Calculated properties

cubic PdAg2Cl6 in No. 225 by HSEsol => volume per atom 22.0 Å^3/atom
rhombohedral Au3K3Sb2 in No. 166 by HSE06 => volume per atom 31.4 Å^3/atom [measured: volume 29.83 Å³/atom (diffraction)]
hexagonal NiCrP2 in No. 194 by r²SCAN => volume per atom 12.6 Å^3/atom
AgP4Br in P21 by r²SCAN => volume per atom 23.1 Å^3/atom
hexagonal Zn3Ni2Sc in No. 191 by r²SCAN => volume per atom 14.3 Å^3/atom
triclinic Fe5Tl3O9 in No. 2 by r²SCAN => volume per atom 13.3 Å^3/atom
cubic Al2CoLi in No. 225 by PBE => volume per atom 12.6 Å^3/atom
rhombohedral Gd2SBr2 in No. 166 by r2SCAN+rVV10 => volume per atom 26.5 Å^3/atom